DFT results

GGA-PBEsol gives the (110) surface of chalcopyrite AgInSe2 (space group I-42d) (8.6 Å film) a surface energy of 0.33 J/m2.
SevenNet-0 (machine-learned potential) gives the (1 0 0) surface plane of LaIrSi3 (space group I4mm) (8.5 Å film) a surface energy of 1.01 J/m2.
GGA-PBE predicts that Cd4Se3S (space group P-43m) has a calculated widest gap near the Fermi level of 0.595 eV and a calculated gap between filled and empty levels of 0.595 eV.
GGA-PBEsol gives PtPdNi2Si2 (space group P3m1) (remark: doubtful: it includes the strain energy of another functional's geometry) an energy of formation of -0.49 eV/atom.
GGA-PBE gives HfTiO4 (space group P21) a mean distance from Hf to its 7 nearest neighbours of 2.134 Å.
LAK predicts that a substitutional Cd impurity at the Bi site (Cd_Bi) (3-fold site) in Bi2InGaO6 (space group R3) (1 in 6) (remark: doubtful: it includes the strain energy of another functional's geometry) has a substitution energy of 0.04 eV.
GGA-PBE gives the (1 0 0) surface plane of CdHgTe2 (space group Pmn21) (9.2 Å film) an ionization energy of 5.21 eV.
PET-OMAD-S (machine-learned potential) gives the (1 0 0) surface plane of Si3C2Ge (space group I-4m2) (6.5 Å film) a surface energy of 1.44 J/m2.
GGA-PBE predicts that the (0 1 0) surface plane of HfZr2MoC4 (space group Cm) (6.5 Å film) has a work function of 3.59 eV.
r²SCAN predicts that a substitutional O impurity at the B site (O_B) in V5B2Si (space group Fmmm) (1 in 8) has a density of states within about 0.4 eV of the Fermi level of 0.371 states/eV per atom.
GGA-PBE predicts that the (0 0 1) surface plane of ZnSn2O5 (space group Cmcm) (5.2 Å film) has a surface energy of 1.64 J/m2.
Experiment gives bulk CsCl (Pm-3m) a band gap of 8.3 eV. r²SCAN+rVV10 predicts that the (110) surface of rock-salt CsCl (space group Fm-3m) (7.3 Å film) has a calculated smallest direct gap of 4.679 eV.
HSE03 gives ScGaO3 (space group R3c) (remark: doubtful: it includes the strain energy of another functional's geometry) an energy of mixing from Sc2O3 and Ga2O3 in the R-3c structure of 25.32 meV/atom.
LDA predicts that a neutral vacancy on the In sublattice (V_In) in cubic In2Ge2O7 (44-atom cell, from the pure elements) has a defect formation energy of 8.60 eV.
r²SCAN+D3(BJ) predicts that a neutral vacancy on the Se sublattice (V_Se) in HfSSe (space group P-3m1) (24-atom cell) has a mean outward shift of the defect site's first shell of neighbours of 0.050 Å and a largest shift of a host atom of 0.050 Å.
optB88-vdW gives a two-dimensional crystal of HfTe2 (space group P-3m1) (4 layers) a density of states within about 0.2 eV of the Fermi level of 0.145 states/eV per atom.